Computed values

crystal  space group  case  method  remark  result  expt.
HfWN2  No. 187  O-for-N substitution, 1/18 substitution  DFT (PBE)  -  energy of substitution -0.43 eV  -
molybdenum diphosphide  No. 12  -  DFT (PBEsol)  -  mean interatomic distance between phosphorus and its 6 nearest neighbouring atoms 2.512 angstrom  -
MoRu  No. 187  -  DFT (PBEsol)  -  atomic volume 14.3 Å^3/atom  -
antimony telluride  No. 166  freestanding sheet, 2L  r2SCAN+D3(BJ)  -  valence band maximum below the vacuum level 4.70 eV  -
ordered Si0.5Ge0.5  No. 187  (0001) facet, d_slab = 19.4 Å, hydrogen termination  PET-MAD-S 1.6 (machine-learned potential)  -  E_surf with the bulk solid and H2 molecules as reference states 0.345 J/m2  -
wurtzite aluminum phosphide  -  Ge-for-P substitution, 1/18 substitution  PBE+D3(BJ)  doubtful: it includes the strain energy of another functional's geometry  energy of substitution 2.61 eV  -
Ni3Al4  P-1  neutral Ni vacancy (8-fold site), 35-atom cell, Al-rich  DFT (r2SCAN)  doubtful: it includes the strain energy of another functional's geometry  ΔEf 0.64 eV  -
RuCoNi  No. 156  (11-20) facet, 6.4-Å-thick slab  DFT (PBEsol)  -  near-Fermi-level density of states (DOS, window half-width ≈ 0.2 eV) 1.455 states/eV per atom; spin polarization near the Fermi level -17.02 %; maximum local spin moment 1.724 μB  -
Ag3In  No. 164  (10-10) facet, 7.8-Å-thick slab  DFT (PBEsol)  -  surface energy γ 0.62 J/m2  -
Sb2SeTe2  R3m  sheet, 2 layers  PBE+D3(BJ)  -  average nearest-neighbor distance 2.952 angstrom; thickness between the outermost atoms 17.04 angstrom; average layer-to-layer distance 9.780 angstrom  -
Ca3SnTe4  No. 221  -  PET-MAD-S 1.6 (machine-learned potential)  -  polycrystalline shear modulus in the Voigt-Reuss-Hill approximation 26.29 GPa; VRH Young's modulus 65.05 GPa; max. Γ phonon freq. (computed cell) 162.1 cm^-1; alloy formation enthalpy from the Fm-3m parent compounds SnTe and CaTe 8.582 meV/atom; isotropic Poisson ratio (VRH) 0.237; polycrystalline longitudinal sound velocity 3.985 km/s  -
TeI  -  Cl substituting for I (2-fold site) in a sheet, 1 in 16  HSE03  -  calculated largest Eg near the Fermi energy 1.371 eV; calculated occupied-unoccupied gap 1.371 eV  -
ordered K4Zn0.5Hg0.5PAs  No. 6  -  PET-OMat-S (machine-learned potential)  -  bulk modulus 15 GPa  -
SnC7  No. 215  Sb-for-Sn substitution, 1/4 substitution  DFT (PBE)  -  energy of substitution 1.18 eV  -
InGa2AsSb2  P3m1  Sn substituting for Ga (next to 3 As and 1 Sb), 1 in 8  DFT (PBEsol)  -  near-Fermi-level density of states (DOS, window half-width ≈ 0.4 eV) 0.146 states/eV per atom  -
HfPtSi2  No. 31  -  DFT (PBE)  -  near-Fermi-level density of states (DOS, window half-width ≈ 0.2 eV) 0.304 states/eV per atom  -
diamond-cubic germanium  -  (110) facet, d_slab = 16.1 Å, hydrogen termination  DFT (PBEsol)  -  film thickness t between the outermost non-hydrogen atom centers 13.98 angstrom; minimum pair distance r_min (H atoms omitted) 2.441 angstrom  -
tantalum tetratelluride  No. 124  -  PET-OMat-S (machine-learned potential)  -  atomic volume 30.0 Å^3/atom  TaTe4 (P4cc): volume 28.89 Å³/atom (diffraction)
SrHBr  P4/nmm  -  GLLB-SC  -  average electron effective mass 0.55 m_0  -
Mn3Cu2AuSn2  Pm  -  DFT (PBE)  -  near-Fermi-level density of states (DOS, window half-width ≈ 0.4 eV) 0.727 states/eV per atom; spin polarization near the Fermi level -23.26 %; maximum local spin moment 3.008 μB  -
Ga4Al2P3N3  No. 21  -  DFT (r2SCAN)  -  average electron effective mass 0.19 m_0  -
ordered Hf0.5Ti0.5O2  No. 31  (100) facet, 5.9-Å-thick slab  DFT (PBE)  -  valence band maximum below the vacuum level 7.56 eV  -
Pb3Sn2SeSTe3  No. 5  -  DFT (LDA)  -  E_form -0.37 eV/atom  -
Ta2Mo  No. 69  -  PW91  doubtful: it includes the strain energy of another functional's geometry  E_form -0.07 eV/atom  -
BiNbO4  P2/c  -  DFT (PBE)  -  polycrystalline transverse sound velocity 2.491 km/s; Debye temperature (elastic) 347.4 K  -
ordered Ti0.75Zr0.25O2  No. 38  -  DFT (PBEsol)  -  ρ 4.667 g/cc; average nearest-neighbor distance 1.886 angstrom; lattice parameter along the a axis 3.692 angstrom; lattice parameter b 6.323 angstrom; lattice parameter c 11.06 angstrom; mean interatomic distance between titanium and its 8 nearest neighbouring atoms 2.239 angstrom  -
MnP-type nickel monosilicide  No. 62  -  MACE-MPA-0 (machine-learned potential)  -  atomic volume 12.1 Å^3/atom  volume 12.15 Å³/atom (diffraction)
germanium nitride  No. 220  neutral Ge vacancy defect, 28-atom cell, N-rich growth conditions  rSCAN  doubtful: it includes the strain energy of another functional's geometry  ΔEf 7.62 eV  -
ordered HfSn0.5Si0.5O4  No. 119  Ga-for-Si substitution, 1/4 substitution  DFT (PBEsol)  doubtful: the moment doesn't fit the electron count, so bands are partly filled on this k-mesh  net magnetic moment of the simulation cell (spin only) 0.889 μB; maximum local spin moment 0.074 μB  -
Ru2Si  No. 62  (001) facet, 7.4-Å-thick slab  DFT (PBEsol)  -  average nearest-neighbor distance 2.419 angstrom; separation of the film's two opposite outermost atomic planes 5.870 angstrom; shortest interatomic distance d_min 2.337 angstrom  -
PtTe2  P-3m1  (10-10) surface, 3.5 Å film  DFT (PBE)  -  CBM depth below vacuum 4.43 eV  -
NaScZn4N4  No. 10  (100) facet, 17.3-Å-thick slab  r2SCAN+D3(BJ)  -  surface energy γ 1.08 J/m2  -